DFT results

Bi5SbSe6 (space group P3m1) (+4.5% shear strain between [1-100] and [0001]) was studied in PBE+D3(BJ), where its energy relative to the unstrained cell equals 6.303 meV/atom and its shear stress equals 1.607 GPa.
ordered Sn0.0625Si0.4375Ge0.5 (space group Cm) ((100) biaxial strain, ε = +2.4%) was studied in DFT-PBE, where its energy relative to the unstrained cell equals 13.00 meV/atom and its mean in-plane stress, positive in tension equals 3.627 GPa.
Within DFT-PBE, 2H-CuGaO2 (space group P63/mmc) is found to have a lowest optical phonon at the zone centre (negative if imaginary) of 50.74 cm⁻¹, a mean electronic relative permittivity of 5.797 and a long-wavelength refractive index (mean over directions) of 2.408.
ordered Mg0.75Hg0.25O (space group Cmmm) was studied in DFT (LDA) (remark: doubtful), where its hole mass (harmonic mean over directions) equals 1.124 m_e.
Within SCAN, Al3BSb2As2 (space group Pmm2) is found to have an energy of formation of -0.09 eV per atom.
Within PET-OMat-S (machine-learned potential), TaSi3C4 (space group P3m1) is found to have a lowest optical phonon at the zone centre (negative if imaginary) of 88.76 cm⁻¹.
Within DFT-r2SCAN, Sn2GeSiO8 (space group Pmmm) is found to have a lattice constant a of 3.001 Å, a lattice constant b of 6.451 Å, a lattice constant c of 6.474 Å, a density of 6.177 g/cm³, a mean distance to the nearest neighbour of 1.912 Å and a shortest distance from Si to its first shell of neighbours of 1.876 Å.
Within DFT-PBEsol, ordered Ge0.25Si0.75O2 (space group C2/m) is found to have a hole mass (harmonic mean over directions) of 1.242 m_e.
Zr2VN (space group P63/mmc) was studied in RPBE, where its net moment equals 0.37 μB per atom.
Within CHGNet 0.3.0 (machine-learned potential), BiRuO3 (space group R3c) (remark: doubtful: it relaxed to a cell whose proportions differ from the given one's by over 8%) is found to have a volume of 12.8 Å³ per atom.
tin(IV) oxide (space group C222_1) was studied in DFT-PBEsol (remark: doubtful), where its hole mass (harmonic mean over directions) equals 7.421 m_e.
In the lab, MgO (Fm-3m) shows a volume of 9.31 Å³/atom (296 K, diffraction). Within DFT-PBE, B4 magnesium monoxide is found to have a volume of 12.1 Å³ per atom.